DFT results

formula	space group	system	functional	remark	result	measured
ZrVP	I4/mmm	-	SevenNet-l3i5 (machine-learned potential)	-	single-crystal elastic constant C44 75.80 GPa; Poisson's ratio ν_H in the Hill approximation 0.324	-
ordered CdS0.5Se0.5	R3m	+3% (0001) biaxial strain	r²SCAN	-	lattice constant a 4.375 angstrom; c lattice constant 20.30 angstrom; ρ_calc 4.973 g/cm3; mean NN distance 2.600 angstrom; shortest S–neighbor distance in the first coordination shell 2.557 angstrom; maximum first-shell bond length around sulfur 2.618 angstrom	-
Pd2AuZn3	P4/mmm	P = 2.5 GPa	PET-MAD-S 1.6 (machine-learned potential)	-	frequency of the lowest Γ-point optical mode (negative values denote imaginary frequencies) 62.20 cm^-1	-
CsBaBr3	I4/mcm	-	HSE06	-	E_form -2.3 eV atom⁻¹	-
TaNbCo3Cu	R3m	-1.5% (0001) biaxial strain	PET-OMat-S (machine-learned potential)	-	E_strain 6.930 meV atom⁻¹; mean in-plane stress σ_∥ (positive = tensile) -5.850 GPa	-
Mg2Mn2Ti	I4/mmm	-	PBEsol	doubtful	total magnetic moment per atom 0.7 μ_B/atom	-
ordered Sc0.5Al0.5N	P4/mmm	P = 3 GPa	SCAN	-	V/N 10 Å3/atom	-
ordered Pb2Si0.5Ge2.5	Cm	-	HSE06	-	V/N 29 Å3/atom	-
NbRhSn	F-43m	-0.75% uniaxial strain along [111]	PET-MAD-S 1.6 (machine-learned potential)	-	V/N 20 Å3/atom	unstrained NbRhSn (F-43m): volume = 19.21 Å³/atom (diffraction)
ordered Al0.5In0.5P0.25As0.25Sb0.5	Cm	-	MACE-MPA-0 (machine-learned potential)	without LO-TO splitting	highest phonon wavenumber at q = 0 (without LO–TO splitting) 335 cm^-1	-
HfMoSi2C4	P3m1	-	LDA+SOC	doubtful: it includes the strain energy of another functional's geometry	E_form 0.1 eV atom⁻¹	-
Y3Cu2PdIn3	P-62m	-	HISS	-	average DOS within approximately ±0.4 eV of the Fermi level 0.430 states/eV per atom; VRH shear modulus G 40.11 GPa; Hill Young's modulus E_H 103.9 GPa; single-crystal elastic constant C11 140.8 GPa; single-crystal elastic constant C12 45.27 GPa; single-crystal elastic constant C13 75.25 GPa	-
Hf2NbV5S12	P1	+1.2% (001) biaxial strain	HSE06	-	calculated bandgap 1.4 eV	-
Si5C2Ge3	R3m	-	MACE-MPA-0 (machine-learned potential)	without LO-TO splitting	highest phonon wavenumber at q = 0 (without LO–TO splitting) 678 cm^-1	-
VMoSi4	C2/m	-	rev-vdW-DF2	-	average DOS within approximately ±0.2 eV of the Fermi level 0.357 states/eV per atom	-
spinel MgGa2O4	-	-	r²SCAN	-	ρ_calc 5.195 g/cm3; mean NN distance 1.977 angstrom; lattice constant a 8.351 angstrom; mean Mg–neighbor distance (4 nearest neighbors) 1.968 angstrom	density = 5.298 g/cm³ (spinel, X-ray density), a = 8.28 Å (partly inverse spinel, inversion parameter 0.33)